Calculated properties

Crystal & Symmetry & Case & Functional & V/N [A^3/atom] & measured \\
\hline
MgAlIn2 & I-4m2 & -1.5% biaxial strain in the (001) plane & MACE-MPA-0 (machine-learned potential) & 22.6 & - \\
cubic Zn$_{3}$BeTe$_{4}$ & P$\bar{4}$3m & - & PBEsol+U+D3(BJ)-ATM & 25.7 & - \\
monoclinic GaCsSe$_{2}$ & C2/c & - & DFT (LDA) & 31.0 & - \\
monoclinic ordered GeS$_{0.4}$Se$_{0.2}$Te$_{0.4}$ & C2/m & - & DFT-PBEsol & 22.1 & - \\
hexagonal Ga$_{3}$CuPd$_{2}$Mg$_{3}$ & P$\bar{6}$2m & - & PET-OMat-S (machine-learned potential) & 16.4 & - \\
tetragonal Cu$_{3}$AsTe$_{4}$ & I$\bar{4}$2m & - & HSE12s & 26.9 & - \\
trigonal GaInTe & P3m1 & - & r2SCAN+SOC & 27.4 & - \\
hexagonal Cu$_{4}$Sc$_{3}$Si$_{2}$ & P$\bar{6}$2m & - & PET-MAD-S 1.6 (machine-learned potential) & 15.3 & - \\
tetragonal Bi$_{2}$TlAl & I$\bar{4}$2d & - & HSEsol & 34.9 & - \\
cubic GaN & - & - & DFT-PBEsol & 11.4 & GaN (P63mc): volume 11.52 Å³/atom (diffraction) \\
tetragonal Al$_{3}$PtRh$_{2}$ & P4/mmm & - & DFT-PBEsol & 13.5 & - \\
orthorhombic ordered YSBr$_{0.5}$I$_{0.5}$ & Pmm2 & - & r2SCAN+D3(BJ) & 31.7 & - \\
tetragonal InNaGeO$_{4}$ & I$\bar{4}$ & - & SCAN+rVV10 & 15.7 & - \\
monoclinic TaCsOCl$_{4}$ & C2 & - & DFT (r2SCAN) & 27.1 & - \\
NbRh2Sn & I4/mmm & - & DFT (r2SCAN) & 16.1 & - \\
trigonal SrBaSeSO$_{8}$ & P3m1 & (10$\bar{1}$0)-plane biaxial strain: -0.5% & PET-OMAD-S (machine-learned potential) & 17.6 & - \\
rhombohedral LiGeF$_{3}$ & R3m & - & PET-MAD-S 1.6 (machine-learned potential) & 13.4 & - \\
stannite Ag2CdGeSe4 & I-42m & - & DFT (LDA) & 25.1 & - \\
tetragonal ZrBaN$_{2}$ & P4/nmm & - & PET-OMat-S (machine-learned potential) & 18.6 & - \\
orthorhombic Al$_{2}$GaNP$_{2}$ & Imm2 & P = 1.5 GPa & DFT-PBEsol & 16.5 & - \\
HgTe & P3221 & - & AM05 & 28.3 & HgTe (F-43m): volume 33.50 Å³/atom (diffraction) \\
tetragonal HfSiSe & P4/nmm & - & DFT-PBEsol & 17.6 & volume 18.27 Å³/atom (diffraction) \\
triclinic K$_{6}$B$_{2}$AsP$_{3}$ & P1 & - & MACE-MPA-0 (machine-learned potential) & 29.6 & - \\
monoclinic Zn$_{2}$CaP & Cm & - & DFT (LDA) & 19.0 & - \\